r2SCAN meta-GGA run on AgCuMgGeTe4 (space group #82) finished: cell volume per atom = 30.1 Å^3/atom
r2SCAN meta-GGA run on CoTi3I2 (space group #186) finished: cell volume per atom = 23.8 Å^3/atom
r2SCAN meta-GGA run on Zr3C2N (space group P-3m1) finished: cell volume per atom = 12.8 Å^3/atom
r2SCAN meta-GGA run on rutile ZnF2 (space group P42/mnm) finished: cell volume per atom = 11.6 Å^3/atom; vs experiment: volume = 11.56 Å³/atom (diffraction)